First-principles data

1. double perovskite barium indium niobate: evGW0 from r2SCAN minimum vertical QP gap in eigenvalue-only self-consistent GW with fixed W (evGW0) 5.91 eV
2. monoclinic Ge2Se3 (space group P2_1/c): evGW0 from r2SCAN minimum vertical QP gap in eigenvalue-only self-consistent GW with fixed W (evGW0) 2.16 eV
3. rhombohedral Br2SeSn2 (space group R-3m): evGW0 from r2SCAN minimum vertical QP gap in eigenvalue-only self-consistent GW with fixed W (evGW0) 1.59 eV
4. Mg2CdO3 (space group P-3m1): evGW0 from r2SCAN minimum vertical QP gap in eigenvalue-only self-consistent GW with fixed W (evGW0) 4.72 eV
5. ZrNI (space group R-3m): evGW0 from r2SCAN minimum vertical QP gap in eigenvalue-only self-consistent GW with fixed W (evGW0) 2.97 eV
6. trigonal ZnHfN2 (zinc hafnium nitride) (space group P3m1): evGW0 from r2SCAN minimum vertical QP gap in eigenvalue-only self-consistent GW with fixed W (evGW0) 3.84 eV
7. rhombohedral PbSnTe2 (lead tin telluride) (space group R-3m): evGW0 from r2SCAN minimum vertical QP gap in eigenvalue-only self-consistent GW with fixed W (evGW0) 0.68 eV
8. Sr2ScSbO6 (space group P21/c): evGW0 from r2SCAN minimum vertical QP gap in eigenvalue-only self-consistent GW with fixed W (evGW0) 6.88 eV
9. rock-salt SrSe (space group Fm-3m): evGW0 from r2SCAN minimum vertical QP gap in eigenvalue-only self-consistent GW with fixed W (evGW0) 4.82 eV [measured: smallest direct gap 4.47 eV (NaCl structure, 2 K, at X)]
10. orthorhombic intermetallic BaCaSn (space group Pnma): evGW0 from r2SCAN minimum vertical QP gap in eigenvalue-only self-consistent GW with fixed W (evGW0) 0.86 eV
11. AgHgAsS3 (space group Cc): evGW0 from r2SCAN minimum vertical QP gap in eigenvalue-only self-consistent GW with fixed W (evGW0) 2.40 eV [measured: band gap 1.9 eV (powder)]
12. 2H-tungsten diselenide: evGW0 from r2SCAN minimum vertical QP gap in eigenvalue-only self-consistent GW with fixed W (evGW0) 1.98 eV [measured: smallest direct gap 1.73 eV (2H)]